[DFT-r2SCAN] strontium gold bismuth oxide Sr2AuBiO6 [No. 12], +1.6% biaxial strain in the (010) plane: volume = 15.4 Å³ per atom
[mBEEF] Ca2Cl3N3Sr3Zn [No. 8]: volume = 20.9 Å³ per atom
[DFT-r2SCAN] PbTi2O5 [Pmmn]: volume = 13.7 Å³ per atom
[DFT-HSE06] scandium gold telluride ScAuTe2 [No. 166]: volume = 32.9 Å³ per atom
[SevenNet-0 (machine-learned potential)] Mg-Au-Ag compound Mg4AuAg2 [No. 166]: volume = 20.3 Å³ per atom
[EAM (force field)] Al-Zr-Au compound AlZr2Au3 [No. 123]: volume = 20.0 Å³ per atom
[DFT-r2SCAN] A15 V3Sn [Pm-3n]: volume = 15.0 Å³ per atom [experimental value: volume 15.35 Å³/atom (diffraction)]
[DFT-HSE06] Mn-Fe-Ni-Ga compound MnFeNiGa [No. 216], at 5 GPa (remark: doubtful): volume = 12.5 Å³ per atom
[r²SCAN+D3(BJ)] AlBr2I [No. 2], at 6 GPa: volume = 26.4 Å³ per atom
[DFT-PBEsol] CsCdTlCl6 [P312]: volume = 33.9 Å³ per atom
[DFT-PBEsol] Ge3SSe2 [No. 15]: volume = 20.7 Å³ per atom
[DFT-PBEsol] Cd3Se2S [Cmc21]: volume = 26.9 Å³ per atom
[DFT-r2SCAN] CdSSeTeZn2 [No. 8]: volume = 25.4 Å³ per atom
[DFT-r2SCAN] potassium lithium titanium telluride K2Li2TiTe4 [No. 21]: volume = 33.4 Å³ per atom
[PET-OMAD-S+D3(BJ) (machine-learned potential)] MgSSe4Zn4 [No. 119]: volume = 21.7 Å³ per atom
[rVV10] InGeS3 [P-31m]: volume = 23.9 Å³ per atom